1. orthorhombic Al1 As1 In1 Sb1 (Pmm2), -3% biaxial strain in the (100) plane: PET-OMAD-S (machine-learned potential) atomic volume 27.4 Å³/atom
2. wurtzite indium monoarsenide: PBEsol atomic volume 28.2 Å³/atom; vs measured: InAs (F-43m): volume = 27.79 Å³/atom (diffraction)